Ti2PtN (R-3m), on the lattice of Ti2RhN; DFT-PBEsol; lowest ω_opt(Γ) (< 0 if imaginary) 113.0 1/cm; basal-plane ρe-ph at 300 K 16.59 uOhm cm; c-axis electron-phonon resistivity at 300 K 74.44 uOhm cm; λep 0.392; mean free path le of conduction electrons at 300 K 5.936 nm
Cu3Au-type HfPt3; DFT-r2SCAN; atomic volume 16.1 Å³ per atom; vs experiment: HfPt3 (P63/mmc): volume = 15.83 Å³/atom (diffraction)
trigonal Ru2CuAl9 (P-3m1, trigonal); DFT-r2SCAN; DOS near EF (about ±0.4 eV) 0.318 states/eV per atom
orthorhombic BaLaAuTe3 (Cmcm, orthorhombic); DFT-HSE06; lattice parameter along the a axis 4.572 Å; unit-cell parameter b 15.16 Å; unit cell dimension c 11.80 Å; volumetric mass density 6.947 g cm⁻³; average distance from each atom to its closest neighbor 2.980 Å